Compound; Symmetry; System; Functional; Remark; V/N [Å3/atom]; measured
Al4GaPAs4; #160; -; LDA; -; 22.1; -
SnMg4Se5; #166; -; r2SCAN; -; 21.9; -
FeN3O3Br; P63mc; at 3 GPa; r2SCAN+D3(BJ); -; 14.9; -
Ca3Ag2Ga; P4/mmm; +1% biaxial strain in the (100) plane; HSE06; -; 26.2; -
MnAl12; Im-3; at 10 GPa; OFR2; -; 14.3; -
Ni5Cu5Co2; #12; under biaxial strain of +1.5% in the (001) plane; PBEsol; -; 10.9; -
AlGa4Sb2As3; #44; -; PET-MAD-S 1.6 (machine-learned potential); -; 25.2; -
MgCd2Zn3Te6; Cm; -1.5% biaxial strain in the (010) plane; r2SCAN; -; 31.0; -
Cu3Ni6Ru4Co2; #12; uniaxial strain ∥ [010]: -2.25%; HSE12; doubtful; 12.5; -
Nb2WS4Se2; #156; under biaxial strain of +3% in the (0001) plane; r2SCAN+D3(BJ); -; 21.3; -
Ti2WTa3C6; #164; uniaxial strain ∥ [11-20]: +1%; MACE-MPA-0 (machine-learned potential); -; 10.8; -
MnCoY2CSi2; #8; -; PBEsol; -; 15.1; -
MgTa2O6; P42/mnm; -1.5% uniaxial strain along [110]; r2SCAN+SOC; -; 11.3; unstrained MgTa2O6 (P42/mnm): volume = 11.38 Å³/atom (diffraction)
TaNb5C3N3; #156; -; PET-OMat-S (machine-learned potential); -; 11.4; -
SnAl5Ni6; #65; -; MACE-MPA-0 (machine-learned potential); -; 12.6; -
Cu2Ti; #63; uniaxial strain ∥ [001]: +1.5%; SevenNet-0 (machine-learned potential); -; 13.4; -
AlBNP; #12; at 15 GPa; vdW-DF2; -; 12.2; -
Ti2W3Si2C7; #160; -; r2SCAN; -; 12.2; -
Al5InN6; #156; under biaxial strain of -1% in the (0001) plane; r2SCAN; -; 11.0; -
Co5WTa2; #47; at 4 GPa; EAM (force field); doubtful: it relaxed to a cell whose proportions differ from the given one's by over 8%; 12.8; -
LiH3NBr; #4; -; MACE-MPA-0+D3(BJ) (machine-learned potential); -; 13.0; -
LaNaK2F6; #87; -; r2SCAN; -; 17.5; -
Zn2PdAgTi8; #139; -; r2SCAN+D3(BJ)-ATM; -; 16.1; -
Hg5CdSSe5; #156; -; PBEsol; -; 28.3; -